K3PO4·7H2O (P21): theory against experiment

Volume
- calculated, r2SCAN meta-GGA: 10.03 Å³/atom
- lab: 10.09 Å³/atom (100 K, diffraction)